Simulation summary

Within optB88-vdW, Sr₂HfH₈ [No. 12] is found to have a DOS within ~0.4 eV of EF of 0.120 states/eV per atom.
Within PBEsol+D3(BJ), zinc-blende ZnTe ([110]–[001] shear strain: +3.6%) is found to have an electron effective mass of 0.09 m0. As measured, unstrained ZnTe (F-43m) has an electron mass of 0.13 m_e.
awaruite (Ni₃Fe) was studied in SevenNet-l3i5 (machine-learned potential), where its volume equals 11.1 Å^3/atom. Measurements on Ni3Fe (Pm-3m) find a volume of 11.14 Å³/atom (diffraction).
Sn₄SiGe₃ [No. 25] was studied in SOGGA, where its DOS within ~0.2 eV of EF equals 0.129 states/eV per atom.
Within SevenNet-l3i5 (machine-learned potential), Fe₅Al₂C₃ [No. 166] (remark: without LO-TO splitting) is found to have a top zone-centre optical mode of 559 1/cm.
PtAgIr6 [P4/mmm] was studied in BEEF-vdW, where its DOS within ~0.2 eV of EF equals 1.629 states/eV per atom.
Within Stillinger-Weber (force field), Cd₄HgSTe₄ [No. 8] is found to have a Hill shear modulus of 20.97 GPa, a polycrystalline Young's modulus (Hill) of 54.58 GPa, an isotropic Poisson ratio (VRH) of 0.302, a longitudinal wave speed cL in a polycrystal of 3.450 km/s, a transverse elastic wave velocity in the polycrystal of 1.839 km/s and an elastic Debye temperature θD of 192.8 K.
Within vdW-DF, LaAu₃O₄ [No. 223] is found to have an enthalpy of formation of -1.09 eV/atom.
CF₂OS [No. 14] ((010)-plane biaxial strain: -1.5%) was studied in r2SCAN+D3(BJ), where its energy difference ΔE with respect to the unstrained lattice equals 0.516 meV/atom and its mean in-plane normal stress in the tension-positive convention equals -0.381 GPa.
CoIn₂ [No. 70] (uniaxial strain ε = -0.75% along [001]) was studied in HISS, where its DOS within ~0.4 eV of EF equals 0.391 states/eV per atom, its energy difference ΔE with respect to the unstrained lattice equals 0.519 meV/atom and its uniaxial stress σ (positive in tension) equals -1.289 GPa.
Within BEEF-vdW, La4SiGe3 [Cm] (remark: doubtful: it includes the strain energy of another functional's geometry) is found to have an enthalpy of formation of -0.79 eV/atom.
Within HSE, Hf₄AuGeC₂ [No. 187] (under biaxial strain of +3% in the (0001) plane, other dimensions fixed) is found to have a DOS within ~0.2 eV of EF of 0.395 states/eV per atom, an energy difference ΔE with respect to the unstrained lattice of 33.36 meV/atom and a mean in-plane normal stress in the tension-positive convention of 10.40 GPa.
Sc₂Au₂Zn₃ [No. 12] ((100)-plane biaxial strain: +2.4%) was studied in r²SCAN, where its lattice constant a equals 9.254 angstrom, its cell parameter along the b axis equals 4.448 angstrom, its cell parameter along the c axis equals 6.530 angstrom, its mass density equals 8.991 g/cc, its ⟨dNN⟩ equals 2.630 angstrom and its shortest bond length from Zn to its first coordination sphere equals 2.460 angstrom.
Ru₂NiGa₂ [No. 107] was studied in MACE-MPA-0 (machine-learned potential), where its enthalpy of formation equals -0.19 eV/atom.
Within GGA-PBEsol, CeCu₃B₂ [No. 191] is found to have a DOS within ~0.2 eV of EF of 1.030 states/eV per atom.
Ti₄Ru₅Al [No. 123] was studied in r²SCAN, where its mass density equals 8.439 g/cc, its ⟨dNN⟩ equals 2.625 angstrom, its lattice constant a equals 3.058 angstrom, its cell parameter along the c axis equals 15.22 angstrom and its mean distance d_avg of the 12 nearest atoms from the Ti site equals 2.781 angstrom.
C34H28N4 [C2/m] (at 3 GPa) was studied in r2SCAN+D3(BJ) (remark: without LO-TO splitting), where its top zone-centre optical mode equals 3269 1/cm.
CCl₂F₃I [No. 64] (uniaxial strain ε = -1.2% along [001]) was studied in r2SCAN+D3(BJ)-ATM, where its volume equals 21.1 Å^3/atom.
Within GGA-PBEsol, Co₂Ag₂Ru₃ [No. 8] is found to have a net spin moment of 0.47 Bohr magnetons per atom.
Within MACE-MPA-0 (machine-learned potential), Sr2RhCdN [P4/mmm] is found to have an elastic stiffness constant C44 of 25.48 GPa, an isotropic Poisson ratio (VRH) of 0.286, a longitudinal wave speed cL in a polycrystal of 3.831 km/s, a transverse elastic wave velocity in the polycrystal of 2.096 km/s and an elastic Debye temperature θD of 241.8 K.
Within HSE, Cu₂HgSiS₂TeSe [No. 1] (remark: doubtful) is found to have a hole effective mass (harmonic mean over directions) of 0.300 m0.
In5P2Sb3 [Immm] (+1.12% shear strain between [100] and [001]) was studied in r²SCAN, where its ⟨dNN⟩ equals 2.828 angstrom, its shortest bond length from P to its first coordination sphere equals 2.666 angstrom and its distance from P to its farthest first-shell neighbor equals 2.927 angstrom.
C₁₀H₁₆N₄O₄ [No. 14] (under 3 GPa) was studied in r2SCAN+D3(BJ), where its distance from N to its farthest first-shell neighbor equals 1.154 angstrom and its relative change in volume ΔV/V0 equals -11.06 %.
Within HSE, Sb₄MnSe₈ [No. 166] ((0001)-plane biaxial strain: +1.6%) (remark: doubtful: the run may have ended in a false, metastable or unconverged electronic or spin state) is found to have a largest local spin magnetic moment μ_spin of 4.317 μ_B.
Within PET-OMat-S (machine-learned potential), Fe7Ru3PdNi3 [P4mm] is found to have a compression modulus of 142 GPa.
Y₂Ru₂O₇ [No. 227] was studied in r²SCAN, where its lattice constant a equals 10.16 angstrom, its mass density equals 6.226 g/cc, its ⟨dNN⟩ equals 2.057 angstrom, its shortest bond length from Y to its first coordination sphere equals 2.200 angstrom and its distance from Y to its farthest first-shell neighbor equals 2.443 angstrom. Experiment gives Y2Ru2O7 (Fd-3m) a = 10.143 Å (X-ray powder diffraction).
Within HSE12s, Ti₂Ru₇ [No. 69] (uniaxial strain ε = +1% along [001]) is found to have a DOS within ~0.2 eV of EF of 0.803 states/eV per atom, an energy difference ΔE with respect to the unstrained lattice of 0.999 meV/atom and a uniaxial stress σ (positive in tension) of 2.065 GPa.
Within LDA, Co₃Pd [No. 187] (ferromagnetic configuration) is found to have a net spin moment of 1.31 Bohr magnetons per atom.
SiSe₂ [No. 164] was studied in r2SCAN+D3(BJ), where its compression modulus equals 41 GPa.
Within GGA-PBEsol, Ga₄AlAsSb₄ [No. 44] is found to have a volume of 27.5 Å^3/atom.
Within GGA-PBEsol, BaHg2 [Imma] is found to have a volume of 29.7 Å^3/atom.
Within rVV10, SnTiSe₄ [No. 5] is found to have a volume of 25.1 Å^3/atom.